Simulation summary

alpha-iron tetraphosphide
functional: RPBE
a-axis lattice constant: 4.651 Å
lattice parameter b: 13.780 Å
c-axis length: 7.069 Å
interaxial angle β: 101.48 °

mixed-valence perovskite CsAuCl₃
functional: HSE06
a-axis lattice constant: 7.639 Å
c-axis length: 11.138 Å
expt.: a = 7.51, c = 10.89 Å (K7_6)

B2 rhodium aluminide (Pm3̄m)
functional: rev-vdW-DF2
a-axis lattice constant: 2.988 Å
expt.: a = 2.98 Å (CsCl type)

rhombohedral bismuth(III) telluride (R3̄m)
functional: PBE
a-axis lattice constant: 4.444 Å
c-axis length: 32.369 Å
expt.: a = 4.383, c = 30.487 Å (293 K, maximum-melting composition, slightly Bi-rich)

cubic silicon pyrophosphate (Pa3̄)
functional: revTPSS
a-axis lattice constant: 7.710 Å
expt.: a = 7.46 Å (cubic high-temperature form, X-ray powder diffraction)

neodymium orthophosphate (P2₁/c)
functional: BLYP
a-axis lattice constant: 6.536 Å
lattice parameter b: 7.115 Å
c-axis length: 8.283 Å
interaxial angle β: 125.71 °
expt.: b = 6.956 Å (powder X-ray diffraction, on the paper's own axes)

PtHg (P4/mmm)
functional: LDA
a-axis lattice constant: 2.952 Å
c-axis length: 3.841 Å
expt.: a = 2.971, c = 3.825 Å (diffraction)

antifluorite sodium telluride
functional: LAK
a-axis lattice constant: 7.276 Å
expt.: a = 7.329 Å (antifluorite)

α-stannous oxide
functional: r²SCAN
a-axis lattice constant: 3.808 Å
c-axis length: 4.938 Å
expt.: a = 3.802, c = 4.836 Å (litharge type (B10), 299 K)

Heusler Ni2MnSn (Fm-3m)
functional: RPBE
a-axis lattice constant: 6.121 Å
expt.: a = 6.06 Å (diffraction)

Tl2Cd2(SO4)3 (P213)
functional: PBE0
a-axis lattice constant: 10.514 Å
expt.: a = 10.421 Å (295 K, diffraction)

Pt2B (P63/mmc)
functional: BEEF-vdW
a-axis lattice constant: 2.959 Å
c-axis length: 10.466 Å

cadmium tetraphosphide (P2₁/c)
functional: r²SCAN0
a-axis lattice constant: 5.279 Å
lattice parameter b: 5.159 Å
c-axis length: 7.620 Å
interaxial angle β: 99.13 °
expt.: a = 5.27, b = 5.19, c = 7.66 Å (X-ray diffraction, on the paper's own axes)

paratellurite (tellurium dioxide)
functional: HSEsol
a-axis lattice constant: 4.785 Å
c-axis length: 7.562 Å
expt.: a = 4.81, c = 7.613 Å (paratellurite, tetragonal)

Ba₆Al₄(B₆O₁₃)(B₆O₁₄)(BO₃)₂ (P1̄)
functional: r²SCAN+D3
a-axis lattice constant: 7.002 Å
lattice parameter b: 13.858 Å
c-axis length: 14.710 Å
angle between the b and c axes: 86.45 °
interaxial angle β: 89.04 °
interaxial angle gamma: 83.32 °

scheelite-type LLF
functional: optB88-vdW
a-axis lattice constant: 5.140 Å
c-axis length: 10.600 Å
expt.: a = 5.132, c = 10.59 Å (scheelite type)

grossite CA2
functional: BLYP
a-axis lattice constant: 13.014 Å
lattice parameter b: 8.998 Å
c-axis length: 5.534 Å
interaxial angle β: 105.60 °
expt.: a = 12.886, b = 8.883, c = 5.442 Å (295 K, powder X-ray diffraction, on the paper's own axes)

dipotassium tungstate (C2/m)
functional: vdW-DF3-opt2
a-axis lattice constant: 12.321 Å
lattice parameter b: 6.054 Å
c-axis length: 7.508 Å
interaxial angle β: 115.63 °
expt.: a = 12.39, b = 6.105, c = 7.56 Å (crystal structure determination, on the paper's own axes)

antifluorite lithium telluride
functional: PBE
a-axis lattice constant: 6.523 Å
expt.: a = 6.504 Å (antifluorite)

Na2ZnGe2Se6 (I4/mcm)
functional: BLYP
a-axis lattice constant: 8.229 Å
c-axis length: 19.605 Å
expt.: a = 7.757, c = 18.734 Å (293 K, diffraction)

Ca₂InNbO₆ (P2₁/c)
functional: r²SCAN0
a-axis lattice constant: 5.487 Å
lattice parameter b: 5.684 Å
c-axis length: 9.607 Å
interaxial angle β: 124.98 °

cubic hafnium(IV) nitride (I4̄3d)
functional: BEEF-vdW
a-axis lattice constant: 6.738 Å
expt.: a = 6.702 Å (powder)

Ba₆SbB₃S₁₂ (P2₁/c)
functional: HSE06
a-axis lattice constant: 13.009 Å
lattice parameter b: 21.180 Å
c-axis length: 8.523 Å
interaxial angle β: 102.16 °

rhombohedral perovskite cesium germanium tribromide
functional: r²SCAN
a-axis lattice constant: 7.941 Å
expt.: a = 7.899, c = 9.998 Å (powder X-ray diffraction)

LTB (I4₁cd)
functional: revPBE
a-axis lattice constant: 9.649 Å
c-axis length: 11.207 Å
expt.: a = 9.47 Å

CsLaP4O12 (P21)
functional: vdW-DF2
a-axis lattice constant: 7.372 Å
lattice parameter b: 9.477 Å
c-axis length: 8.990 Å
interaxial angle β: 99.52 °

Bi₂Ga₄O₉ (Pbam)
functional: r²SCAN+D4
a-axis lattice constant: 7.923 Å
lattice parameter b: 8.279 Å
c-axis length: 5.888 Å
expt.: a = 7.733, b = 8.173, c = 5.823 Å (293 K, diffraction, on the paper's own axes)

Gd₅Si₃ (P6₃/mcm)
functional: PBE+D3
a-axis lattice constant: 8.490 Å
c-axis length: 6.255 Å
expt.: a = 8.51 Å

LiSrAl3N4 (P-1)
functional: vdW-DF2
a-axis lattice constant: 5.949 Å
lattice parameter b: 7.605 Å
c-axis length: 10.082 Å
angle between the b and c axes: 83.88 °
interaxial angle β: 76.94 °
interaxial angle gamma: 79.67 °

beryllium silicate (R3̄)
functional: PBE
a-axis lattice constant: 12.591 Å
c-axis length: 8.324 Å
expt.: a = 12.472, c = 8.252 Å (phenacite)

Mn₄Nb₂O₉ (P3̄c1)
functional: r²SCAN
a-axis lattice constant: 5.286 Å
c-axis length: 14.292 Å
expt.: a = 5.326, c = 14.307 Å (synchrotron powder X-ray diffraction)

pyrite-type MnSe2 (Pa-3)
functional: PBE+D3
remark: D3 may have made this false
a-axis lattice constant: 6.067 Å
expt.: a = 6.42 Å (pyrite)